Calculated properties

Task: estimate the HSE06 result for orthorhombic Mg₂O₃Zn [Pmmm, no. 47].
Answer: theoretical direct band gap 4.507 eV

Q: What does B1WC give for VPtGa [F-43m] (on the lattice of TaPtGa)?
A: The theoretical direct band gap is 1.178 eV.

Q: What does DSH give for monoclinic As₂O₆Sr [C2/m, no. 12]?
A: The theoretical direct band gap is 6.123 eV.

Task: estimate the B3LYP result for In3GaAlN5 [R3m].
Answer: theoretical direct band gap 1.583 eV

Q: What does HISS give for rhombohedral Se₂TlY [R3̄m, no. 166]?
A: The theoretical direct band gap is 2.881 eV.

Task: estimate the PBEsol result for monoclinic HfPtS₈Sn₂ [C2/m, no. 12] (+1.5% (100) biaxial strain).
Answer: theoretical direct band gap 0.833 eV

Task: estimate the HSE06 result for cubic AuInZr [F4̄3m, no. 216] (lattice parameters set to TiAuIn values).
Answer: theoretical direct band gap 0.927 eV

Q: What does HSE06 give for rhombohedral Al₅As₂P₃ [R3m, no. 160] (-1.5% (0001) biaxial strain)?
A: The theoretical direct band gap is 2.953 eV, the elastic strain energy is 5.810 meV/atom and the mean in-plane stress σ∥ (positive = tensile) is -2.948 GPa.

Task: estimate the evGW0@r2SCAN result for rhombohedral AgCl₅Li₄ [R3m, no. 160] (-2% axial strain in the [11̄00] direction).
Answer: theoretical direct band gap 5.477 eV

Task: estimate the PBEsol result for chalcopyrite AgAlS₂ (at 1 GPa).
Answer: theoretical direct band gap 1.861 eV
When AgAlS2 (I-42d) at ambient pressure is measured, the band gap is 3.13 eV (single crystal, room-temperature gap).

Task: estimate the r2SCAN+D3(BJ) result for InGaAl2Sb4 [P-42m].
Answer: theoretical direct band gap 0.830 eV

Q: What does TASK give for Sr2InSbO6 [C2/m]?
A: The theoretical direct band gap is 3.363 eV.
When Sr2InSbO6 (P21/c) is measured, the band gap is 4.2 eV (powder, diffuse reflectance).